* Hf₆PdSn intermetallic (#143): PET-OMAD-S (machine-learned potential) elastic constant C44 59.48 GPa, Poisson's ratio (Hill average) 0.311, longitudinal speed of sound in a polycrystal 3.672 km/s, transverse speed of sound in a polycrystal 1.921 km/s, elastic Debye temperature 234.8 K
* Ni₂PdAl intermetallic (#123): WC net magnetic moment 0.14 μB per atom
* alpha-Si₃N₄: HSE06 theoretical band gap 6.17 eV [measured: optical gap = 5.6 eV (powder, diffuse reflectance edge)]
* iridium ruthenium oxide Ir₃RuO₈ (#71), +1% uniaxial strain along [100]: HSE06 density of states within about 0.4 eV of the Fermi level 0.337 states/eV per atom, energy relative to the unstrained cell 1.698 meV/atom, uniaxial stress, positive in tension 5.363 GPa
* Hf₄Pt₃Au intermetallic (#6): LDA formation energy -1.00 eV per atom
* rubidium lead rhodium fluoride RbPbRhF₆ (#216), at 6 GPa: HSEsol theoretical smallest direct gap 4.212 eV
* RuPt4NiSi4 (Amm2): PBEsol bulk modulus 209 GPa
* AuPd₂AgSn₂ intermetallic (#156): LDA density of states within about 0.2 eV of the Fermi level 0.372 states/eV per atom
* CdI2-type SiS₂: rVV10 volume 18.7 Å³ per atom [measured: SiS2 (I-42d): volume = 21.34 Å³/atom (diffraction)]
* MoTlOCl4 (C2), +3% uniaxial strain along [001]: TASK theoretical band gap 0.71 eV
* Fe₅Ni₆Ga intermetallic (#12): r2SCAN+rVV10 (remark: doubtful: it includes the strain energy of another functional's geometry) formation energy -0.14 eV per atom
* Cu₄Zn₃ intermetallic (#71), at 7.5 GPa: AM05 density of states within about 0.2 eV of the Fermi level 0.255 states/eV per atom